PbSi2N4 (I-42d) | RPBE | energy of formation -0.08 eV per atom
Fe2PtPd (I4/mmm) | DFT (PBEsol) | net moment 1.62 μB per atom
galena (lead sulfide) (Fm-3m), -0.75% uniaxial strain along [001] | GLLB-SC | calculated smallest direct gap 0.902 eV [experimental value: unstrained PbS (rocksalt, Fm-3m): smallest direct gap = 0.41 eV (300 K, direct)]
InGaBAs3 (P3m1) | PET-OMAD-S (machine-learned potential) | shear modulus (Hill average) 32.59 GPa | Young's modulus (Hill average) 84.62 GPa | elastic constant C11 106.0 GPa | elastic constant C12 47.02 GPa | elastic constant C13 42.24 GPa | elastic constant C33 163.8 GPa
ruthenium dioxide (P4_2/mnm) | GFN1-xTB (tight binding) (remark: without LO-TO splitting) | top optical phonon 532 cm⁻¹ [experimental value: highest zone-centre phonon = 716 cm⁻¹ (rutile, single crystal, B2g, highest of Raman-active modes only, Raman scattering)]
In2AlSbAs2 (Imm2) | PET-OMat-S (machine-learned potential) | elastic Debye temperature 246.9 K
Ag2Cu3Se4 (P-43m), +1.6% biaxial strain in the (001) plane | SevenNet-l3i5 (machine-learned potential) | volume 22.2 Å³ per atom
BaPbTi2O6 (P4mm) | hybrid DFT (HSE06) | calculated smallest direct gap 3.652 eV
Al8BC5 (R-3m), +0.8% uniaxial strain along [0001] | PET-OMat-S (machine-learned potential) | volume 12.1 Å³ per atom
Sn5CdO6 (Pmm2), +1% biaxial strain in the (001) plane, other dimensions held | PBE+D3(BJ) | mean distance to the nearest neighbour 2.206 Å | shortest distance from Cd to its first shell of neighbours 2.238 Å | longest distance from Cd to its first shell of neighbours 2.349 Å
tetragonal rutile tin dioxide | DFT (r2SCAN) | volume 12.1 Å³ per atom [experimental value: volume = 11.91 Å³/atom (diffraction)]
NaOH (P21/m) | PBE+D3(BJ) | volume 9.9 Å³ per atom [experimental value: volume = 10.98 Å³/atom (diffraction)]
Ru3Ir5 (Amm2), +1.2% biaxial strain in the (001) plane | DFT (PBEsol) | volume 14.0 Å³ per atom
anatase hafnium oxide, +0.5% biaxial strain in the (001) plane | HSE06@PBE | calculated smallest direct gap 6.514 eV [experimental value: unstrained HfO2 (phase not stated): smallest direct gap = 5.9 eV]
TiVO4 (Pc) | PET-OMat-S (machine-learned potential) | shear modulus (Hill average) 96.96 GPa | Young's modulus (Hill average) 244.9 GPa
KBiHf2O6 (P4/mmm) | DFT (PBEsol) (remark: doubtful) | mean distance to the nearest neighbour 2.207 Å | lattice constant c 8.215 Å | mean distance from the Hf site to its 6 nearest neighbours 2.060 Å
ScIn2AlO6 (Cm), -1% biaxial strain in the (010) plane | DFT (LDA) | energy relative to the unstrained cell 2.447 meV/atom | mean in-plane stress, positive in tension -3.476 GPa
shandite-type Rh3Pb2Se2 | DFT (r2SCAN) | lattice constant a 5.774 Å | lattice constant c 14.63 Å | density 10.39 g/cm³ | mean distance to the nearest neighbour 2.568 Å [experimental value: a = 5.724 Å (X-ray diffraction), density = 10.76 g/cm³ (X-ray density)]
HfZr2NbO8 (P-4m2), at 4 GPa | DFT (PBEsol) | lattice constant a 3.544 Å | lattice constant c 10.11 Å | density 7.607 g/cm³ | mean distance to the nearest neighbour 2.061 Å | shortest distance from Zr to its first shell of neighbours 2.068 Å | longest distance from Zr to its first shell of neighbours 2.070 Å
aluminum antimonide (P6_3/mmc) | DFT (r2SCAN) | energy of formation 0.02 eV per atom [experimental value: AlSb (zincblende, F-43m): formation enthalpy = -50.2 kJ/mol (300 K)]
FePtNi (P3m1) | EAM (force field) | elastic constant C44 44.56 GPa | Poisson's ratio (Hill average) 0.372 | longitudinal speed of sound in a polycrystal 4.067 km/s | transverse speed of sound in a polycrystal 1.836 km/s | elastic Debye temperature 268.2 K
Sn2SiGeSe8, 2D sheet | DFT (PBE) | ionization potential 5.74 eV
InGa2P3 (P3m1), +0.5% biaxial strain in the (0001) plane | PBEsol+D3(BJ) | volume 21.7 Å³ per atom
zirconium disulfide (P4_2/nmc) | AM05 | calculated smallest direct gap 0.803 eV